Simulation summary

crystal & space group & system & experimental value & theory & volume [Å³/atom] \\
\hline
coloradoite (mercuric telluride) & - & - & volume 33.50 Å³/atom (diffraction) & AM05 & 35 \\
HfTa$_{2}$O$_{7}$ & Pa$\bar{3}$ & - & - & DFT-PBEsol & 20 \\
WMoRu$_{2}$ & Pmmm & - & - & DFT-r2SCAN & 15 \\
PtPdCoNi & Imma & - & - & DFT-PBEsol & 13 \\
KNaMg$_{2}$Ge$_{4}$O$_{10}$F$_{2}$ & C2/m & - & - & B3LYP & 14 \\
Al3As2Sb & I-4m2 & at 2 GPa & - & DFT-HSE06 & 24 \\
HfAgZn$_{2}$ & Immm & - & - & SOGGA & 16 \\
WC-type niobium mononitride & - & - & volume 10.44 Å³/atom (diffraction) & DFT-r2SCAN & 11 \\
CsSrH$_{2}$F & P4/mmm & - & - & DFT-r2SCAN & 22 \\
VCu$_{2}$Al & Fm$\bar{3}$m & - & - & PET-OMat-S (machine-learned potential) & 13 \\
ScPS$_{2}$ & C2/c & - & - & DFT-PBEsol & 19 \\
TiW$_{5}$Si$_{4}$ & P4/mmm & - & - & BEEF-vdW & 15 \\
In$_{4}$PN$_{3}$ & Cm & - & - & PET-MAD-S 1.6 (machine-learned potential) & 18 \\
In$_{2}$Al$_{2}$N$_{3}$As & Pm & - & - & SOGGA & 15 \\
Ti$_{3}$W$_{5}$ & Im$\bar{3}$m & - & - & DFT-r2SCAN & 16 \\
cobalt monogermanide & Pnma & - & - & optB88-vdW & 14 \\
wurtzite mercuric selenide & P6$_{3}$mc & - & HgSe (F-43m): volume 27.98 Å³/atom (diffraction) & DFT-PBEsol & 29 \\
Sc$_{2}$AuGa$_{3}$ & P3m1 & - & - & DFT-PBEsol & 18 \\
AcLaTl$_{2}$Se$_{2}$S$_{2}$ & P2/m & - & - & DFT-r2SCAN & 32 \\
Ba2SrIn2AsP3 & Cm & - & - & DFT-HSE06 & 29 \\
Co$_{2}$ZnSn & Fm$\bar{3}$m & +1.6% biaxial strain in the (110) plane & - & PET-OMat-S (machine-learned potential) & 14 \\
Hg1 Sc2 Se2 Te2 & C2, No. 5 & +1.5% isotropic strain within the (001) plane & - & DFT-r2SCAN & 34 \\
Hf$_{3}$ZrSe$_{8}$ & P$\bar{3}$m1 & - & - & r2SCAN+rVV10 & 25 \\
InGaTe2 & P3m1 & +2.4% biaxial strain in the (0001) plane & - & r2SCAN+D3(BJ) & 34 \\
wurtzite InP & P63mc & -0.8% uniaxial strain along [11-20] & unstrained InP (F-43m): volume 25.03 Å³/atom (diffraction) & DFT-r2SCAN & 26 \\
Cd$_{3}$MgSe$_{4}$ & I$\bar{4}$2m & - & - & PET-OMAD-S (machine-learned potential) & 28 \\
InAl$_{2}$BSb$_{4}$ & Amm2 & - & - & DFT-r2SCAN & 28 \\
L12 CrNi3 & Pm-3m & +2% uniaxial strain along [001] & - & AM05 & 11 \\
GaAl$_{3}$P$_{2}$Bi$_{2}$ & R3m & +0.75% biaxial strain in the (0001) plane & - & SG4 & 26 \\
In$_{2}$AlP$_{2}$Sb & P3m1 & - & - & r2SCAN+SOC & 27 \\
CaAgCuSi$_{2}$ & I$\bar{4}$m2 & - & - & r2SCAN-L & 18 \\
Pb4SeTe3 & P4/mmm & +3% biaxial strain in the (110) plane & - & GFN1-xTB (tight binding) & 31 \\